When SnAl2PbO6 [Amm2, #38] is calculated with vdW-DF-cx, the theoretical smallest direct gap is 1.228 eV.
When ScSb3Se4Te2 [Cm, #8] (-2% uniaxial strain along [010]) is calculated with HSE06+D3, the theoretical smallest direct gap is 1.249 eV.
When Ta2NaLiO6 [Amm2, #38] is calculated with HSE06@PBE, the theoretical smallest direct gap is 4.669 eV.
When C2H6IAs [Pbca, #61] is calculated with HSE06+D3, the theoretical smallest direct gap is 3.947 eV.
We ran r2SCAN+rVV10 on CaTiP2O8 [C2/m] and found that its theoretical smallest direct gap is 2.782 eV.
When BiAgRb2Br6 [Fm-3m, #225] (-2% uniaxial strain along [111]) is calculated with HSE06@PBE, the theoretical smallest direct gap is 3.202 eV.
When ZnS [P63mc] (at 5 GPa) is calculated with HSE06, the theoretical smallest direct gap is 3.607 eV. When ZnS (sphalerite, F-43m) is measured, the band gap is 3.8 eV (p-type).
We ran DD-RSH-CAM on AgCs2Br7 [I4/mmm, #139] and found that its theoretical smallest direct gap is 1.599 eV.
When ZrAg2Ba2Se4S [Cm, #8] is calculated with r2SCAN, the theoretical smallest direct gap is 0.637 eV.
When ZnBr2 [I-42d, #122] is calculated with HSE06, the theoretical smallest direct gap is 4.629 eV.
When Hg2Zn5S4Se3 [R3m] is calculated with N12 (remark: doubtful: the gap is so narrow that the bands may be crossed or inverted), the theoretical smallest direct gap is 0.122 eV.
We ran r2SCAN on chrysene (C18H12) (at 2 GPa) and found that its theoretical smallest direct gap is 2.522 eV. Experiment gives C18H12 (C2/c) at ambient pressure an optical gap of 3.3 eV (20 K, transmission EELS).